DFT results

| Compound | Space group | System | Functional | Remark | Total (electronic + ionic) dielectric constant | measured |
|---|---|---|---|---|---|---|
| SrPdO3 | C2/m, No. 12 | - | GGA-PBEsol | - | 17.2 | - |
| brookite (TiO2) | - | -0.8% uniaxial strain parallel to [001] | r²SCAN | - | 61.0 | unstrained TiO2 (brookite, Pbca): static permittivity = 78 (298 K, at 1 MHz) |
| Ba2CN2BrI | Cm, No. 8 | under an applied pressure of 1.5 GPa | r²SCAN | - | 8.2 | - |
| LiNbOsSn | F-43m, No. 216 | - | N12 | - | 43.6 | - |
| GaAlN2 | R3m, No. 160 | (10-10) biaxial strain, ε = -1% | GGA-PBEsol | - | 9.3 | - |
| Ba2MgB2O6 | R-3m, No. 166 | - | r2SCAN+D4 | - | 11.1 | - |
| RbScO2 | P63/mmc | +2% uniaxial strain along [1-100], other dimensions held | GGA-PBEsol | - | 20.4 | - |
| BeCd3Se2Te2 | Cmm2, No. 35 | - | GGA-PBEsol | doubtful | 11.3 | - |
| BaBi2O4 | C2/m, No. 12 | - | r²SCAN | - | 25.0 | - |
| RbCdLaF6 | P312 | - | GGA-PBEsol | - | 7.6 | - |
| Y2B2O4SeS | Cm, No. 8 | - | r2SCAN+D3(BJ) | - | 9.4 | - |
| Li4CuNBrCl | Imm2 | -0.5% biaxial strain in the (010) plane | r²SCAN | - | 9.0 | - |
| LaScIn2O6 | R-3 | +0.8% uniaxial strain along [11-20] | GGA-PBEsol | - | 16.5 | - |
| Pb2O3 | P21/c, No. 14 | under an applied pressure of 4 GPa | GGA-PBEsol | doubtful | 30.5 | Pb2O3 (P21/c) at ambient pressure: static permittivity = 15 (powder, 300 K, dielectric measurement) |
| BAl2N3 | Cc, No. 9 | - | r²SCAN | - | 9.1 | - |
| Rb2CaCl2I2 | I4/mmm, No. 139 | under an applied pressure of 3 GPa | r²SCAN | - | 5.7 | - |
| Ba3Ti2O7 | Fmm2, No. 42 | -2.25% uniaxial strain parallel to [010] | r²SCAN | - | 28.4 | - |
| AuAsO2 | P21/m, No. 11 | (001) biaxial strain, ε = +0.8% | r²SCAN | doubtful: this method may have relaxed the cell to another structure than the given one | 13.6 | - |
| Ra2ZnF6 | P-3m1 | - | r2SCAN+D3(BJ)-ATM | - | 11.9 | - |
| KYS2 | P-3m1 | on the lattice of KBiS2 | GGA-PBEsol | - | 13.4 | - |
| PdTl2F6 | Fm-3m, No. 225 | ε = -2.25% along [110], all other strain components zero | GGA-PBEsol | - | 13.8 | - |
| AgAlSiTe2Se2 | C2, No. 5 | - | r²SCAN | - | 9.4 | - |
| Ca2Hf3O8 | C2/m, No. 12 | sheared by +0.75% between the [100] and [010] axes | GGA-PBEsol | - | 15.5 | - |
| KNa2AsO4 | I-42m, No. 121 | - | GGA-PBEsol | - | 7.2 | - |